compound  space group  system  functional  result  experiment
intermetallic CrGa₂  P6/mmm  -  PBEsol+SOC  density of states N(E) averaged over approximately EF ± 0.2 eV 0.578 states/eV per atom; maximum spin magnetic moment on a single atom 2.737 Bohr magnetons; maximum absolute site-resolved orbital moment m_orb 0.009 Bohr magnetons  -
C₅H₅Cl₃GaN  P2₁/c  -  rVV10  mean atomic volume 14.5 Å^3/atom  volume = 14.96 Å³/atom (123 K, diffraction)
Hf₃Mo₂C₃N₂  I4/mmm  -  HSE  calculated electronic band gap 0.00 eV  -
zirconium nitride (Zr₄N₃)  R3m  (0001) in-plane biaxial strain of -1.6%  r²SCAN  elastic strain energy 9.413 meV atom⁻¹; avg. in-plane stress (+ = tension) -7.093 GPa  -
calcium indium chloride (CaInCl₃)  R3m  -  HSE  cell parameter a 7.626 Å; length of lattice vector c 9.618 Å; mass density 2.687 g cm⁻³; nearest-neighbor distance averaged over all atoms 2.770 Å  -
sodium nickel oxide (Na₂NiO₂)  Immm  (100) in-plane biaxial strain of -1.5%  HSEsol  calculated minimum direct band gap 3.692 eV  -
LaH₂Br  R3̄m  -  TASK  conduction-band effective mass 2.62 m₀  -
Fe2AgGa3  P4/mmm  on the lattice of Fe2AgAl3  HSE  net magnetic moment μ 0.75 Bohr magnetons per atom  -
C₁₀H₁₄MgN₄O₈  P1̄  -  optB88-vdW  calculated minimum direct band gap 3.195 eV  -
CdHgGe₂P₃As  P1  -  r²SCAN+rVV10  calculated electronic band gap 0.51 eV  -
silver scandium aluminum oxide (AgSc₂AlO₅)  P3m1  -  r²SCAN+rVV10  mass density 4.745 g cm⁻³; nearest-neighbor distance averaged over all atoms 2.049 Å; cell parameter a 3.108 Å; length of lattice vector c 12.75 Å; average nearest-neighbor distance at the 3-coordinate Ag site 2.366 Å  -
Ti₄GaC₂O  P6̄m2  -  GGA-PBEsol  K0 187 GPa  -